With SG4, we obtain for ordered CdGeAs0.5P1.5 (C2, no. 5) (-2% uniaxial strain along [100]) a calculated electronic band gap of 0.62 eV. Calculations on Sc2NbSiO7 (Cm, no. 8) (on the lattice of Sc2NbVO7) with DFT-HSE06 (remark: doubtful: a missing or small moment may come from starting with too little spin, or none) yield a calculated electronic band gap of 0.00 eV. With DFT (LDA), we obtain for K2NaSbO4 (I-4, no. 82) a calculated electronic band gap of 2.67 eV. With r²SCAN-L, we obtain for TiNbZn4 (F-43m) a calculated electronic band gap of 0.00 eV. Calculations on CaPdAl6 (P4/mmm, no. 123) with SG4 yield a calculated electronic band gap of 0.00 eV. Calculations on CdSiF6 (R-3, no. 148) (+1% biaxial strain in the (10-10) plane) with DFT-HSE06 yield a calculated electronic band gap of 7.43 eV. Calculations on LaGeNO2 (Imma) with DFT-HSE06 yield a calculated electronic band gap of 2.24 eV. With DFT-HSE06, we obtain for wurtzite MgSe (P6_3mc, no. 186) a calculated electronic band gap of 3.67 eV. Measurements on MgSe (zincblende, F-43m) find a band gap of 4.0 eV. Calculations on ZnSiO3 ilmenite with DD-r²SCANH yield a calculated electronic band gap of 7.29 eV. Calculations on CaCdGe (P4/nmm, no. 129) (on the lattice of CaMgGe) with DFT (LDA) yield a calculated electronic band gap of 0.00 eV. Calculations on SnSe2 (I-42d, no. 122) with GLLB-SC yield a calculated electronic band gap of 2.70 eV. Experiment gives SnSe2 (phase not stated) a band gap of 1.0 eV (single crystal, indirect). Calculations on In5As3O3 (Pmm2, no. 25) with DFT-HSE06 yield a calculated electronic band gap of 0.00 eV. With r²SCAN+D4, we obtain for ordered HgTeSe1.5S0.5 (Cm, no. 8) (+1.5% biaxial strain in the (001) plane, other dimensions held) a calculated electronic band gap of 0.53 eV. With AM05, we obtain for Y2TiMoO8 (I-4, no. 82) a calculated electronic band gap of 2.44 eV. Calculations on Mo2RuIr5Al4 (I4/mmm, no. 139) (+1.6% uniaxial strain along [100]) with BEEF-vdW yield a calculated electronic band gap of 0.00 eV. Calculations on BaSrAu4Ag2Zn4 (C2/m) (at 1.5 GPa) with DFT-HSE06 yield a calculated electronic band gap of 0.00 eV. With DFT-HSE06, we obtain for Li4CuNBrCl (Imm2, no. 44) (+1% biaxial strain in the (010) plane) a calculated electronic band gap of 2.46 eV. Calculations on Y2Zn6In (P-3m1, no. 164) with DFT (LDA) yield a calculated electronic band gap of 0.00 eV. Calculations on RbInO2 (R3m, no. 160) with DFT-HSE06 yield a calculated electronic band gap of 3.65 eV. Calculations on Ag2ZnSiS2Se2 (Fmm2, no. 42) (on the lattice of Ag2ZnGeS2Se2) with HSE12 yield a calculated electronic band gap of 1.82 eV. Calculations on LaSn2Sb (P4/mmm) with HSE12s yield a calculated electronic band gap of 0.00 eV. Calculations on ordered Cs0.5Na0.5CdAs (P-3m1, no. 164) with MS2 (remark: doubtful: the gap is so narrow that the bands may be crossed or inverted) yield a calculated electronic band gap of 0.13 eV. Calculations on Sc3Zn2Cd (P4/mmm, no. 123) (on the lattice of Sc3Zn2In) with HSEsol yield a calculated electronic band gap of 0.00 eV. With r²SCAN+SOC, we obtain for ordered CuHgScTe0.5S2.5 (P1, no. 1) a calculated electronic band gap of 0.87 eV. Calculations on Mg4RhPd2Au (R-3m, no. 166) (+2% uniaxial strain along [0001], other dimensions held) with DFT-HSE06 yield a calculated electronic band gap of 0.00 eV. Calculations on TiNbZn2 (P4/mmm, no. 123) with r²SCAN-L yield a calculated electronic band gap of 0.00 eV. Calculations on BaAu2Si2 (I4/mmm, no. 139) with DFT-HSE06 yield a calculated electronic band gap of 0.00 eV. Calculations on NaLiCuPS4 (I-4, no. 82) with MGGAC yield a calculated electronic band gap of 2.43 eV. Calculations on AgGaSiSe4 (I-4, no. 82) with r²SCAN+D3(BJ) yield a calculated electronic band gap of 2.04 eV. In experiments on AgGaSiSe4 (orthorhombic), the band gap is 2.42 eV (100 K). Calculations on LiTlZrF6 (P312, no. 149) with LAK yield a calculated electronic band gap of 5.71 eV. Calculations on Ba2Cd3Ge (R-3m, no. 166) with DFT-HSE06 yield a calculated electronic band gap of 0.00 eV. Calculations on GaAl3N4 (R3m) (+2% biaxial strain in the (0001) plane, other dimensions held) with DFT-HSE06 yield a calculated electronic band gap of 4.22 eV. Experimentally, Al0.75Ga0.25N (alloy, wurtzite, P63mc) has a band gap of 5.25 eV (film, 300 K, deep-UV photoluminescence).